| Crystal | Space group | Case | Functional | Result | lab value |
|---|---|---|---|---|---|
| Pb2MnWO6 | R-3m | - | PBE+U | lattice parameter a 5.766 Å; c 14.60 Å | - |
| Sn2SiGeO8 | Pmmm | -0.5% uniaxial strain along [100] | r²SCAN | lattice parameter a 2.987 Å; lattice constant b 6.409 Å; c 6.533 Å; density ρ 6.190 g/cm3; average nearest-neighbor distance 1.900 Å; shortest bond length from Sn to its first coordination sphere 1.971 Å | - |
| HfSiO4 | F-43m | - | GGA-PBEsol | lattice parameter a 8.200 Å; density ρ 3.259 g/cm3; average nearest-neighbor distance 1.677 Å | HfSiO4 (hafnon, zircon type, I41/amd): density 7 g/cm³ |
| rock-salt ZrN | Fm-3m | - | GGA-PBEsol | lattice parameter a 4.552 Å; density ρ 7.412 g/cm3; average nearest-neighbor distance 2.276 Å; shortest bond length from Zr to its first coordination sphere 2.276 Å; longest Zr bond length in the first coordination shell 2.276 Å | a = 4.56 Å (NaCl type), density 7.32 g/cm³ (fcc) |
| La3Pd5Ni2As4 | C2/m | - | GGA-PBE | lattice parameter a 16.03 Å; lattice constant b 4.229 Å; c 9.548 Å; β angle of the conventional unit cell 126.5 ° | - |
| Sn8STe7 | Pmmm | -3% biaxial strain in the (100) plane | GGA-PBEsol | lattice parameter a 4.484 Å; lattice constant b 8.498 Å; c 12.07 Å; density ρ 6.768 g/cm3; average nearest-neighbor distance 2.984 Å; shortest bond length from Sn to its first coordination sphere 2.853 Å | - |
| fluorite-type CoSi2 | - | at 10 GPa | r²SCAN | lattice parameter a 5.233 Å; density ρ 5.334 g/cm3; average nearest-neighbor distance 2.266 Å; shortest bond length from Si to its first coordination sphere 2.266 Å; longest Si bond length in the first coordination shell 2.266 Å; (V − V0)/V0 -4.454 % | CoSi2 (CaF2 structure, Fm-3m) at ambient pressure: a = 5.356 Å (298 K); CoSi2 (fluorite, Fm-3m) at ambient pressure: density 4.94 g/cm³ (pycnometry) |
| Ge2SiN4 | I-42d | +1% biaxial strain in the (001) plane | GGA-PBEsol | lattice parameter a 6.802 Å; c 6.543 Å; density ρ 5.033 g/cm3; average nearest-neighbor distance 1.777 Å; shortest bond length from Ge to its first coordination sphere 1.854 Å; longest Ge bond length in the first coordination shell 1.858 Å | - |
| PbZrO3 | Amm2 | - | GGA-PBE | lattice parameter a 4.165 Å; lattice constant b 5.926 Å; c 6.085 Å; density ρ 7.659 g/cm3; average nearest-neighbor distance 2.113 Å | a = 4.134, b = 5.89, c = 5.897 Å (diffraction, on the paper's own axes); PbZrO3 (Pbam): density 8.3 g/cm³ |
| EuAu3In3 | Pmmn | - | PBE+U | lattice parameter a 4.596 Å; lattice constant b 7.899 Å; c 9.331 Å | a = 4.542 Å (X-ray diffraction, on the paper's own axes) |
| HgZnSe2 | R3m | +1.6% biaxial strain in the (11-20) plane | GGA-PBE | lattice parameter a 4.265 Å; c 21.24 Å; density ρ 6.411 g/cm3; average nearest-neighbor distance 2.555 Å; shortest bond length from Hg to its first coordination sphere 2.687 Å; longest Hg bond length in the first coordination shell 2.703 Å | - |
| K3TaO8 | I-42m | -1.6% biaxial strain in the (001) plane | r²SCAN | lattice parameter a 6.702 Å; c 7.851 Å; density ρ 4.014 g/cm3; average nearest-neighbor distance 1.834 Å; shortest bond length from Ta to its first coordination sphere 2.003 Å; longest Ta bond length in the first coordination shell 2.055 Å | unstrained K3TaO8 (K3CrO8 type, I-42m): a = 6.79, c = 7.9 Å |